Simulation summary

Crystal  Space group  Case  Functional  Result  observed
LaGdGe2Sn2  I-4m2, No. 119  (1+1) SL  GGA-PBE  enthalpy of formation -0.53 eV per atom  -
α-SnS  Pnma  -  B3PW91  calculated VBM–CBM gap 1.72 eV  band gap = 1.16 eV (orthorhombic (GeS-type, Pnma), single crystal, 20 K, x-polarised optical absorption)